First-principles data

At the rev-vdW-DF2 level, HP1-silicon(IV) sulfide (+2.4% shear, axes [010] and [100]) shows a CBM effective mass of 0.56 m₀.
At the DFT (LDA) level, hcp elemental magnesium shows an average volume per atom of 21.7 Å^3/atom. In the lab, it shows a volume of 23.79 Å³/atom (diffraction).
According to DFT-r2SCAN, BaSr3O8 (Fmmm, No. 69) (-1% uniaxial strain parallel to [001]) has an average volume per atom of 15.8 Å^3/atom.
According to DFT-r2SCAN, Ti5Co3 (P4/mmm, No. 123) (at 12 gigapascals) has a calculated VBM–CBM gap of 0.00 eV.